Simulation summary

When PtTe (R-3m) is measured, the volume is 22.65 Å³/atom (diffraction). With PET-OMat-S (machine-learned potential), we obtain for PtTe in R3̄m a cell volume per atom of 23.9 Å³/atom.

In experiments on TaS2 (Fmm2), the volume is 35.06 Å³/atom (diffraction). Calculations on 3R-TaS2 in R3m with vdW-DF-cx yield a cell volume per atom of 18.7 Å³/atom.

With PET-MAD-S 1.6 (machine-learned potential), we obtain for SnSi₂O₆ in C2 a cell volume per atom of 14.3 Å³/atom.

With GGA-PBE, we obtain for Pb₂HgSe₃ in P3̄m1 (at 1.5 GPa) a cell volume per atom of 27.2 Å³/atom.

With r²SCAN, we obtain for SiGe in P6₃/mmc a cell volume per atom of 17.9 Å³/atom.

Calculations on MoNiSi in F4̄3m with LDA (remark: doubtful) yield a cell volume per atom of 13.8 Å³/atom.

With MACE-MPA-0 (machine-learned potential), we obtain for Hf₂W in Fmmm a cell volume per atom of 19.8 Å³/atom.

Calculations on P4SeS5 in Cm (at 0.5 GPa) with PET-MAD-S 1.6+D3(BJ) (machine-learned potential) yield a cell volume per atom of 20.1 Å³/atom.

Calculations on GaSc2N3 in P-3m1 with MACE-MPA-0 (machine-learned potential) yield a cell volume per atom of 10.9 Å³/atom.

With GGA-PBEsol, we obtain for Ba2HgAl2O6 in R-3m a cell volume per atom of 16.5 Å³/atom.

With PET-OMat-S (machine-learned potential), we obtain for AgCu₄NiSn₂ in R3m a cell volume per atom of 15.1 Å³/atom.

With MACE-MPA-0 (machine-learned potential), we obtain for Sr2HfTiO6 in Amm2 (-3% uniaxial strain along [010]) a cell volume per atom of 13.2 Å³/atom.

With r2SCAN+rVV10, we obtain for Mn₃AlC in Pm3̄m (remark: doubtful) a cell volume per atom of 12.4 Å³/atom.

Calculations on ilmenite-type MnNiO3 in R-3 (-0.8% biaxial strain in the (0001) plane) with GGA-PBEsol yield a cell volume per atom of 9.0 Å³/atom.

Calculations on NbMoW₂S₄Se₄ in P6̄m2 with LDA yield a cell volume per atom of 18.5 Å³/atom.

Calculations on Rb₂TeCl₃Br₃ in R3m ([112̄0] axis strained uniaxially by +4.5%) with MACE-MPA-0 (machine-learned potential) yield a cell volume per atom of 36.8 Å³/atom.

Calculations on CaAg₄PSb in R3m with PET-MAD-S 1.6 (machine-learned potential) yield a cell volume per atom of 20.7 Å³/atom.

When MnPt3 (Pm-3m) at ambient pressure is measured, the volume is 14.80 Å³/atom (diffraction). Calculations on L12 MnPt₃ (at 6 GPa) with PET-OMat-S (machine-learned potential) yield a cell volume per atom of 14.7 Å³/atom.

Calculations on GaAlN₂ in P3m1 with r2SCAN+SOC yield a cell volume per atom of 10.9 Å³/atom.

With GGA-PBE, we obtain for Pt₂PdNiGe₄ in Pm a cell volume per atom of 16.3 Å³/atom.

With GGA-PBE, we obtain for ScTaO4 in P-4m2 a cell volume per atom of 10.8 Å³/atom.

With MACE-MPA-0 (machine-learned potential), we obtain for CoPt₇Ni₆ in C2/m ([001] axis strained uniaxially by +1.5%) a cell volume per atom of 13.5 Å³/atom.

Calculations on Ca₄PSbO in I4mm (under biaxial strain of +0.8% in the (001) plane) with SevenNet-l3i5 (machine-learned potential) yield a cell volume per atom of 24.5 Å³/atom.

With PBE+D3(BJ), we obtain for BiLuO₃ in P3m1 a cell volume per atom of 14.2 Å³/atom.

With r²SCAN, we obtain for CoPdNi2Si8 in Cm (-1.6% biaxial strain in the (001) plane) a cell volume per atom of 13.3 Å³/atom.

With CHGNet 0.3.0 (machine-learned potential), we obtain for AgCo₇O₈ in R3̄m (remark: doubtful: it relaxed to a cell whose proportions differ from the given one's by over 8%) a cell volume per atom of 10.1 Å³/atom.

In the lab, MoN (P63mc) shows a volume of 10.01 Å³/atom (diffraction). Calculations on molybdenum mononitride in P6₃/mmc with PET-MAD-S 1.6 (machine-learned potential) yield a cell volume per atom of 10.0 Å³/atom.

Calculations on Pb₃STe₂ in I4/mmm with PET-MAD-S 1.6 (machine-learned potential) yield a cell volume per atom of 32.4 Å³/atom.

Calculations on ZrTiN₂ in P3̄m1 with MACE-MPA-0 (machine-learned potential) yield a cell volume per atom of 11.2 Å³/atom.

Experimentally, AlCu (C2/m) has a volume of 14.03 Å³/atom (diffraction). With GGA-PBEsol, we obtain for AlCu in R-3m a cell volume per atom of 13.4 Å³/atom.

Calculations on SnSSe in P3m1 (P3m1 order with 40% unlike pairs) with PET-OMat-S+D3(BJ) (machine-learned potential) yield a cell volume per atom of 24.2 Å³/atom.

Calculations on Co₂PdNi in R3̄m (under biaxial strain of -1% in the (0001) plane) with GGA-PBEsol yield a cell volume per atom of 11.5 Å³/atom.